Computed values

Crystal	Symmetry	System	measured	Functional	Remark	Result
ZrSHCl	#160	uniaxially strained by +2.4% along [1-100]	-	LDA	-	energy relative to the unstrained cell 4.677 meV/atom; uniaxial stress, positive in tension 3.920 GPa
Ta2Nb2CN	#156	biaxial ε∥ = -1%, (0001) plane	-	r²SCAN	-	lowest optical phonon at the zone centre (negative if imaginary) 74.17 cm⁻¹
Cd4SSe3	Pm	-0.8% biaxial strain in the (001) plane	-	LDA	-	volume 26.3 Å³ per atom
Cu5Ge	R32	+0.8% biaxial strain in the (0001) plane	-	HSE06	-	volume 12.6 Å³ per atom
Sc2SnAs	#166	-	-	PBEsol	-	elastic constant C13 59.27 GPa; elastic constant C33 128.0 GPa; elastic constant C44 53.30 GPa; Drude plasma energy (mean over directions) 3.564 eV; resistivity times mean free path, ρλ (mean over directions) 21.12 10⁻¹⁶ Ω m²; resistivity times mean free path, ρλ (in the basal plane) 17.62 10⁻¹⁶ Ω m²
zinc-blende GaSb	F-43m	at 2 GPa	GaSb (F-43m) at ambient pressure: band gap 0.67 eV	r2SCAN+D4	-	calculated band gap 0.74 eV
Sr2CrNbO6	#12	pressure: 6 GPa	Sr2CrNbO6 (Fm-3m) at ambient pressure: band gap 2.36 eV (diffuse reflectance)	HSE06	not the ground state	calculated band gap 3.17 eV
CaAlAg4	#216	-	-	r²SCAN	-	density 6.972 g/cm³; mean distance to the nearest neighbour 2.911 Å; lattice constant a 7.802 Å; mean distance from the Al site to its 16 nearest neighbours 3.270 Å